| Crystal | Space group | System | Theory | Remark | Result | lab value |
|---|---|---|---|---|---|---|
| FeCo | Imma, no. 74 | - | DFT-PBEsol | - | density of states N(E) averaged over approximately EF ± 0.2 eV 0.693 states/eV per atom; mean Fermi velocity ⟨vF⟩ 3.779 10⁵ m/s; spin polarization ratio near the Fermi energy -56.99 %; largest atomic spin magnetic moment 2.627 μB | FeCo (Pm-3m): ordered moment = 2.8 μB (for Fe, ordered alloy, approximate, neutron diffraction and magnetization) |
| Pt3CrSe8 | P2/m, no. 10 | 2D slab, 2 ML | DFT (LDA) | - | density of states N(E) averaged over approximately EF ± 0.2 eV 0.305 states/eV per atom; spin polarization ratio near the Fermi energy 44.93 %; largest atomic spin magnetic moment 2.521 μB | - |
| Ba2N(10-11) surface | R-3m, no. 166 | 10.1 Å thin film | r2SCAN+D3(BJ) | - | density of states N(E) averaged over approximately EF ± 0.2 eV 0.462 states/eV per atom | - |
| HfCo2Si2(100) surface | I4/mmm, no. 139 | 5.5 Å thin film | DFT-PBE | - | density of states N(E) averaged over approximately EF ± 0.2 eV 1.050 states/eV per atom | - |
| CdPbTe2(11-20) surface | R-3m, no. 166 | 11.2 Å thin film | DFT-PBEsol | - | density of states N(E) averaged over approximately EF ± 0.2 eV 0.108 states/eV per atom | - |
| Ag(001) surface | Fm-3m, no. 225 | 10.4 Å thin film | DFT-PBE | - | density of states N(E) averaged over approximately EF ± 0.2 eV 0.262 states/eV per atom | - |
| NbTaN2(10-10) surface | P-3m1, no. 164 | 7.5 Å thin film | DFT-PBEsol | - | density of states N(E) averaged over approximately EF ± 0.2 eV 0.462 states/eV per atom | - |
| Cu2HgZn | Pmmm | - | DFT-PBE | - | density of states N(E) averaged over approximately EF ± 0.2 eV 0.243 states/eV per atom; mean Fermi velocity ⟨vF⟩ 11.89 10⁵ m/s | - |
| RuCuBaAs2(100) surface | I-4m2, no. 119 | 8.3 Å thin film | DFT-PBE | - | density of states N(E) averaged over approximately EF ± 0.2 eV 0.608 states/eV per atom | - |
| O1-TiLiS2(10-10) surface | - | 8.8 Å thin film | DFT-PBEsol | - | density of states N(E) averaged over approximately EF ± 0.2 eV 0.446 states/eV per atom | - |
| TaAsBr | R3m | sheet, 2 layers | PBE+rVV10L | - | density of states N(E) averaged over approximately EF ± 0.2 eV 0.998 states/eV per atom | - |
| Au | - | (111) film, about 12 Å thick, with Pd for the outermost Au | DFT-PBEsol | - | density of states N(E) averaged over approximately EF ± 0.2 eV 0.577 states/eV per atom | - |
| bcc Fe | Im-3m, no. 229 | - | DFT-r2SCAN | - | density of states N(E) averaged over approximately EF ± 0.2 eV 0.726 states/eV per atom; mean Fermi velocity ⟨vF⟩ 4.424 10⁵ m/s; spin polarization ratio near the Fermi energy -66.65 %; largest atomic spin magnetic moment 2.646 μB | ordered moment = 2.2 μB (for Fe, neutron scattering) |
| NbSSe | P-3m1, no. 164 | 2D slab, 1-layer slab | DFT (LDA) | - | density of states N(E) averaged over approximately EF ± 0.2 eV 0.923 states/eV per atom | - |
| ReMoS2Te2(110) surface | Imm2, no. 44 | 15.3 Å thin film | DFT-r2SCAN | - | density of states N(E) averaged over approximately EF ± 0.2 eV 0.299 states/eV per atom | - |
| Ni2Cu5 | C2/m | - | DFT-PBEsol | - | density of states N(E) averaged over approximately EF ± 0.2 eV 0.531 states/eV per atom | - |
| TiSi(100) surface | Cmmm, no. 65 | 5.4 Å thin film | DFT (LDA) | - | density of states N(E) averaged over approximately EF ± 0.2 eV 0.903 states/eV per atom | - |
| MoTe2 | P21/m | sheet, 2 layers | rev-vdW-DF2 | - | density of states N(E) averaged over approximately EF ± 0.2 eV 0.266 states/eV per atom | - |
| NbSe2 | P63/mmc, no. 194 | - | PBE+D3(BJ) | - | density of states N(E) averaged over approximately EF ± 0.2 eV 0.858 states/eV per atom | - |
| ZnPdMg4(100) surface | C2/m, no. 12 | 5.0 Å thin film | DFT-PBEsol | - | density of states N(E) averaged over approximately EF ± 0.2 eV 0.508 states/eV per atom | - |
| GaRu3(0001) surface | P63/mmc, no. 194 | 6.5 Å thin film | RPBE | - | density of states N(E) averaged over approximately EF ± 0.2 eV 1.195 states/eV per atom; spin polarization ratio near the Fermi energy -19.21 %; largest atomic spin magnetic moment 0.356 μB | - |
| Cu2AuTi(110) surface | P4/mmm, no. 123 | 6.7 Å thin film | BLYP | - | density of states N(E) averaged over approximately EF ± 0.2 eV 0.834 states/eV per atom; spin polarization ratio near the Fermi energy 36.32 %; largest atomic spin magnetic moment 0.762 μB | - |
| Cu2Ag(10-10) surface | P-3m1, no. 164 | 11.7 Å thin film | DFT-PBEsol | - | density of states N(E) averaged over approximately EF ± 0.2 eV 0.286 states/eV per atom | - |
| MoW2 | P-3m1, no. 164 | - | DFT-r2SCAN | - | density of states N(E) averaged over approximately EF ± 0.2 eV 0.444 states/eV per atom; mean Fermi velocity ⟨vF⟩ 8.348 10⁵ m/s | - |
| NbHfN2(11-20) surface | P-6m2, no. 187 | 9.1 Å thin film | DFT-PBE | - | density of states N(E) averaged over approximately EF ± 0.2 eV 0.504 states/eV per atom | - |
| Al3Cu(111) surface | Pm-3m, no. 221 | 9.0 Å thin film | r2SCAN+rVV10 | - | density of states N(E) averaged over approximately EF ± 0.2 eV 0.353 states/eV per atom | - |
| CaBGeP(100) surface | P4/nmm, no. 129 | 10.0 Å thin film | DFT (LDA) | doubtful | density of states N(E) averaged over approximately EF ± 0.2 eV 0.262 states/eV per atom | - |
| L10-ordered GaMn(110) surface | - | 13.4 Å thin film | DFT-PBE | - | density of states N(E) averaged over approximately EF ± 0.2 eV 0.621 states/eV per atom; spin polarization ratio near the Fermi energy -14.17 %; largest atomic spin magnetic moment 3.168 μB | - |
| Cr | - | (001) film, about 10 Å thick, with Fe for the outermost Cr | WC | doubtful | density of states N(E) averaged over approximately EF ± 0.2 eV 1.010 states/eV per atom; spin polarization ratio near the Fermi energy -21.33 %; largest atomic spin magnetic moment 1.875 μB | - |
| AlRe2B2(110) surface | Cmmm, no. 65 | 5.8 Å thin film | DFT (LDA) | - | density of states N(E) averaged over approximately EF ± 0.2 eV 0.777 states/eV per atom | - |
| PtCo(001) surface | P2/m, no. 10 | 19.4 Å thin film | DFT-r2SCAN | - | density of states N(E) averaged over approximately EF ± 0.2 eV 0.863 states/eV per atom; spin polarization ratio near the Fermi energy -63.86 %; largest atomic spin magnetic moment 2.099 μB | - |
| FeB-type HfSi(001) surface | - | 15.6 Å thin film | DFT-r2SCAN | - | density of states N(E) averaged over approximately EF ± 0.2 eV 0.509 states/eV per atom | - |